Q: What does GGA-PBEsol give for the (110) surface of SnGe in F-43m (10.8 Å film, hydrogen-capped)?
A: The ionization potential (IP) is 4.4 eV.

Q: What does r2SCAN meta-GGA give for MnFe3Co2Ni10 in Pmm2 (far pair)?
A: The density of states within about 0.4 eV of the Fermi energy is 0.549 states/eV per atom, the degree of spin polarisation around E_F is -45.20 %, the total magnetic moment per cell is 22.7 Bohr magnetons and the maximum site-projected spin moment is 3.360 Bohr magnetons.

Q: What does optB88-vdW give for neutral interstitial antimony in rhombohedral Sb2Se2Te in No. 160 (biaxial ε_∥ = +2% on (0001), 35 atoms/cell)?
A: The calculated largest eigenvalue gap in the neighborhood of the Fermi level is 0.234 eV and the calculated energy gap between occupied and unoccupied states is 0.000 eV.

Q: What does PBE+D3(BJ) give for neutral antisite sulfur on the molybdenum sublattice (site 2 of 2) in hexagonal SnMo3S8 in No. 187 (36 atoms per supercell)?
A: The density of states within about 0.4 eV of the Fermi energy is 0.153 states/eV per atom.

Q: What does PET-OMAD-S (machine-learned potential) give for Zn3P2 in Ia-3?
A: The E_f is -0.1 eV atom⁻¹.
In the lab, Zn3P2 (P42/nmc) shows a formation enthalpy of -159.1 kJ/mol (298 K).

Task: estimate the GGA-PBE result for monoclinic Mg6SSe2Te3 in No. 8.
Answer: mass per unit volume 3.346 g cm⁻³, ⟨d_NN⟩ 2.615 Å, unit-cell parameter a 16.14 Å, b lattice parameter 4.392 Å, lattice parameter c 10.43 Å and β angle of the conventional unit cell 105.2 deg

Q: What does DFT-LDA give for the (11-20) surface plane of rhombohedral AlInN2 in No. 166 (9.2 Å thick)?
A: The calculated bandgap energy is 0.0 eV.
As measured, Al0.5In0.5N (alloy, wurtzite, P63mc) has an optical gap of 2.56 eV (film, sputtered on sapphire, degenerate n-type 10^20-10^21 cm-3, Burstein-Moss shifted).

Task: estimate the PBEsol+SOC result for trigonal Cu2AsBr in No. 156.
Answer: density of states within about 0.2 eV of the Fermi energy 0.325 states/eV per atom and avg. Fermi velocity v_F 5.413 10⁵ m/s

Task: estimate the vdW-DF-cx result for the (100) surface plane of TiO2(B) in No. 12 (5.9 Å thick).
Answer: CBM depth below vacuum 4.7 eV
Experiment gives TiO2 (phase not stated) an electron affinity of 3.9 eV.

Q: What does optB88-vdW give for the (11-20) surface plane of rhombohedral AgAl in No. 166 (8.9 Å thick)?
A: The density of states within about 0.2 eV of the Fermi energy is 0.409 states/eV per atom.

Q: What does HSE06@PBE give for the (110) surface of chalcopyrite AgGaS2 in I-42d (10.0 Å film)?
A: The calculated direct band gap is 2.827 eV.
In the lab, bulk AgGaS2 (I-42d) shows a band gap of 2.73 eV (direct).

Task: estimate the DFT-LDA result for an ultrathin sheet of 1T-TaS2 in No. 164 (1L nanosheet).
Answer: work function φ 5.3 eV
In experiments on TaS2 (P-3m1), the work function is 5.2 eV.

Task: estimate the GGA-PBE result for the (001) surface of ScAlO3 perovskite in Pnma (9.9 Å film).
Answer: surface formation energy 1.6 J/m^2

Task: estimate the HSE06 hybrid DFT result for the (11-20) surface plane of rhombohedral GaAl4P4As in No. 160 (3.9 Å thick).
Answer: CBM depth below vacuum 3.5 eV

Task: estimate the PET-OMAD-S (machine-learned potential) result for monoclinic Pb2Bi2Te5 in No. 8.
Answer: E_f -0.2 eV atom⁻¹
As measured, Pb2Bi2Te5 (P-3m1) has a formation enthalpy of -225 kJ/mol, or -0.259 eV/atom.

Task: estimate the PBE0@PBE result for the (11-20) surface of BaMg2P2 in P-3m1 (13.2 Å film).
Answer: ionization potential (IP) 4.9 eV

Q: What does PBE+D3(BJ) give for the (110) surface plane of orthorhombic LiSi2N3 in No. 36 (9.1 Å thick) (remark: doubtful: it includes the strain energy of another functional's geometry)?
A: The surface formation energy is 2.2 J/m^2.

Task: estimate the DFT-LDA result for a neutral vacancy on the copper sublattice in orthorhombic CuInPI in No. 24 (32 atoms per supercell).
Answer: calculated largest eigenvalue gap in the neighborhood of the Fermi level 0.278 eV and calculated energy gap between occupied and unoccupied states 0.000 eV

Task: estimate the HSE06@PBE result for an ultrathin sheet of tetragonal Ge2CO2 in No. 119 (5 ML).
Answer: CBM depth below vacuum 5.7 eV

Task: estimate the PBE+D3(BJ) result for trigonal GeSSe in No. 164.
Answer: density of states within about 0.4 eV of the Fermi energy 0.204 states/eV per atom

Q: What does GGA-PBE give for the (100) surface of YNi2B2C in I4/mmm (5.3 Å film)?
A: The ⟨d_NN⟩ is 1.833 Å, the z_max − z_min of the slab's atomic positions is 3.743 Å and the separation of the closest pair of atoms is 1.450 Å.

Q: What does GGA-PBE give for the (0001) surface plane of hexagonal Rb3Bi in No. 194 (5.8 Å thick)?
A: The surface formation energy is 0.1 J/m^2.

Task: estimate the DFT-LDA result for the (111) surface of RuAg2 in Fm-3m (3.6 Å film).
Answer: density of states at the Fermi energy 1.273 states/eV per atom, degree of spin polarisation around E_F -86.51 % and maximum site-projected spin moment 1.626 Bohr magnetons

Task: estimate the HSE06 hybrid DFT result for an ultrathin sheet of 3R-MoSSe in No. 160 (1L nanosheet) (remark: doubtful).
Answer: ionization potential (IP) 6.4 eV

Task: estimate the GGA-PBE result for monoclinic HfZr2TiO8 in No. 6.
Answer: unit-cell parameter a 5.414 Å, b lattice parameter 3.464 Å and lattice parameter c 7.621 Å

Task: estimate the r2SCAN meta-GGA result for orthorhombic Hf3Nb5C2N6 in No. 38.
Answer: atomic volume 11 Å³ per atom

Task: estimate the r2SCAN meta-GGA result for rock-salt LaP (remark: doubtful).
Answer: density of states within about 0.2 eV of the Fermi energy 0.046 states/eV per atom

Task: estimate the DFT-LDA result for iron incorporated on the copper sublattice (next to 2 Ag, 6 Cu and 4 Sn) in monoclinic AgCu2Sn in No. 11 (with 6.25% iron).
Answer: unit-cell parameter a 4.836 Å, b lattice parameter 4.348 Å, lattice parameter c 5.619 Å, mean dopant-site bond length (CN = 12) 2.698 Å and relative change in mean atomic volume -0.233 %

Q: What does mBJ give for rhombohedral VCoNiSi3 in No. 160?
A: The calculated largest eigenvalue gap in the neighborhood of the Fermi level is 0.390 eV and the calculated energy gap between occupied and unoccupied states is 0.390 eV.

Q: What does HSE06@PBE give for a sheet of Ga2TeSe in Cm (2 layers) (remark: doubtful)?
A: The CBM depth below vacuum is 3.7 eV.

Q: What does GGA-PBEsol give for zinc incorporated on the aluminum sublattice (site 2 of 3) in tetragonal Al5P3Sb2 in No. 119 (with 4% zinc)?
A: The unit-cell parameter a is 4.036 Å, the lattice parameter c is 29.00 Å, the mean dopant-site bond length (CN = 4) is 2.399 Å and the relative change in mean atomic volume is -0.300 %.

Q: What does DFT-LDA give for the (010) surface of Ga5P2As2Sb in Cm (8.0 Å film)?
A: The ionization potential (IP) is 5.1 eV.